First-principles data

[DFT-r2SCAN] gamma-Li3PS4: hole eff. mass (directional harmonic avg.) = 1.424 m_0
[DFT-r2SCAN] AuGaO2 (space group P3m1): Fermi-surface average of v_F = 1.332 10⁵ m/s
[DFT-PBE] MgGeZn2O4 (space group P-42m), on the lattice of MgCdZn2O4: mean nearest-neighbour (NN) spacing = 2.033 Å, ⟨d⟩ from the Ge site to its 4 NNs = 2.146 Å
[DFT-PBE] AgCrTe2 (space group R3m): highest spin moment of any atom = 3.040 μB
[MACE-MPA-0 (machine-learned potential)] rutile NbO2 (space group P42/mnm): cell volume per atom = 12.2 Å³ per atom; vs experiment: NbO2 (I41/a): volume = 11.68 Å³/atom (diffraction)
[AM05] RhCuAl4 (space group I422), uniaxial strain ε = +1% along [110]: cell volume per atom = 14.9 Å³ per atom
[PET-OMAD-S (machine-learned potential)] YCu4Al8 (space group I4/mmm), under uniaxial strain of +3% in the [110] direction, other dimensions fixed: elastic strain energy = 6.616 meV atom⁻¹, uniaxial stress (tension positive) = 4.508 GPa
[PET-OMat-S (machine-learned potential)] Pd2Co6GeSi7 (space group Pm): cell volume per atom = 12.8 Å³ per atom
[PET-OMAD-S (machine-learned potential)] WSTe (space group Pm) (remark: doubtful: it includes the strain energy of another functional's geometry): E_form = -0.43 eV atom⁻¹
[LAK] ScAuGa (space group P6_3mc), +0.8% (0001) biaxial strain: mean density of states in a window of roughly ±0.2 eV centred on E_F = 0.580 states/eV per atom
[PBEsol+D3(BJ)] In3Se2S, sheet, +1% biaxial strain in its plane (remark: doubtful): ionisation energy = 5.93 eV
[MACE-MPA-0 (machine-learned potential)] Pb2HfSnO6 (space group Pmm2): cell volume per atom = 14.4 Å³ per atom
[DFT-PBEsol] Ba2RuNbO6 (space group Pmmm): E_form = -2.54 eV atom⁻¹
[DFT (LDA)] V2O5 (space group I4/mmm): crystallographic density D_x = 2.904 g/cm^3, mean nearest-neighbour (NN) spacing = 1.762 Å, a-axis length = 4.894 Å, c lattice constant = 8.685 Å, ⟨d⟩ from the V site to its 5 NNs = 1.775 Å; vs experiment: V2O5 (Pmmn): density = 3.34 g/cm³
[DFT (LDA)] MnFe2Pd3 (space group P4/mmm), under +3% shear between [001] and [100]: mean density of states in a window of roughly ±0.2 eV centred on E_F = 0.733 states/eV per atom, spin polarisation near the Fermi level = -54.94 %, highest spin moment of any atom = 3.463 μB, elastic strain energy = 4.030 meV atom⁻¹, shear stress τ = 3.332 GPa
[RPBE] CaPd2As2 (space group I4/mmm), constrained to the BaPd2As2 lattice: mean density of states in a window of roughly ±0.2 eV centred on E_F = 0.474 states/eV per atom
[DFT-PBEsol] NiCoPt6 (space group P4mm) (remark: not the ground state): cell volume per atom = 14.0 Å³ per atom
[PET-MAD-S 1.6 (machine-learned potential)] TaNbC2 (space group P4/mmm): cell volume per atom = 11.2 Å³ per atom
[DFT-PBEsol] CsPbBr2I (space group P4/mmm), uniaxial strain ε = +1.6% along [110]: mean transverse normal strain = -0.569 %
[DFT-PBEsol] ZrTi3O8 (space group C222): a-axis length = 5.408 Å, lattice parameter b = 9.877 Å, c lattice constant = 5.416 Å, crystallographic density D_x = 4.165 g/cm^3, mean nearest-neighbour (NN) spacing = 1.941 Å
[DFT-r2SCAN] AgCuAl (space group P3m1), external pressure of 9 GPa (remark: without LO-TO splitting): top zone-centre optical mode = 331 cm-1
[DFT-PBE] Tl6Sb5Bi (space group P-4m2), under uniaxial strain of -3% in the [100] direction, other dimensions fixed: mean nearest-neighbour (NN) spacing = 2.920 Å, shortest Tl–X distance (X in the first shell) = 2.911 Å, longest Tl–neighbour distance in the first coordination sphere = 2.986 Å
[r²SCAN+D3(BJ)] WMoS3Se (space group Cm), -0.75% biaxial strain in the (100) plane: hole eff. mass (directional harmonic avg.) = 0.796 m_0, elastic strain energy = 1.957 meV atom⁻¹, average in-plane stress (tensile positive) = -2.152 GPa
[PET-OMat-S (machine-learned potential)] YReRu2Si2 (space group Cmmm): cell volume per atom = 16.4 Å³ per atom